Computed values

rhombohedral SrMnO₃ (strontium manganese oxide) (R3̄c, rhombohedral) by HISS (remark: not the ground state; doubtful) -> calculated band gap 1.17 eV [measured: SrMnO3 (4H hexagonal perovskite, P63/mmc): band gap 2.5 eV (film, UV-Vis transmission)]
monoclinic SrAl₂O₄ (strontium aluminum oxide) (P2₁, monoclinic), (100) plane strained biaxially by -1.5% by DFT (r2SCAN) -> calculated band gap 5.00 eV [measured: unstrained SrAl2O4 (P21): band gap 6.5 eV]
trigonal CsScMnI₆ (cesium scandium manganese iodide) (P312, trigonal), +3% equibiaxial strain in (0001), other strain components zero by hybrid DFT (HSE06) -> calculated band gap 3.20 eV
hexagonal URuGa intermetallic (P6̄2m, hexagonal) by DFT (r2SCAN) -> calculated band gap 0.00 eV [measured: band gap 0 eV (ZrNiAl type, a metal, no gap)]
Mg2CdZnTe4 (C2) by hybrid DFT (HSE06) -> calculated band gap 2.41 eV
orthorhombic Sn₄CuLiScHf (Pmm2, orthorhombic) by rSCAN -> calculated band gap 0.00 eV
SrCdSSe (R3m) by DFT (r2SCAN) -> calculated band gap 2.23 eV
Cu2PtNiAl4 (Imma) by DFT-PBEsol -> calculated band gap 0.00 eV
monoclinic Sn₂TiS₂Te₂Se₂ (C2/m, monoclinic), (100) plane strained biaxially by -1% by HSE06+D3(BJ) -> calculated band gap 0.00 eV
VFe8 (I4/mmm), -0.75% biaxial strain in the (001) plane by PBEsol+DMFT -> calculated band gap 0.00 eV
Lu6O3N2 (C2/m), -1.5% biaxial strain in the (100) plane by hybrid DFT (HSE06) -> calculated band gap 0.00 eV
tetragonal Mo₂CrPtN (molybdenum chromium platinum nitride) (P4/mmm, tetragonal) by WC -> calculated band gap 0.00 eV
rutile SnO₂, (100) plane strained biaxially by -1.5% by hybrid DFT (HSE06) -> calculated band gap 3.12 eV [measured: unstrained SnO2 (rutile, P42/mnm): band gap 3.7 eV]
monoclinic MgZnO₂ (magnesium zinc oxide) (Cm, monoclinic), (001) plane strained biaxially by +0.8% by DFT (r2SCAN) -> calculated band gap 2.37 eV [measured: Mg0.5Zn0.5O (alloy): band gap 4.5 eV (film)]
cubic V₃Co intermetallic (Pm3̄n, cubic) by HISS -> calculated band gap 0.00 eV
tetragonal CSe₂ (P4₂/mnm, tetragonal), under 1.5 GPa by B3LYP -> calculated band gap 2.97 eV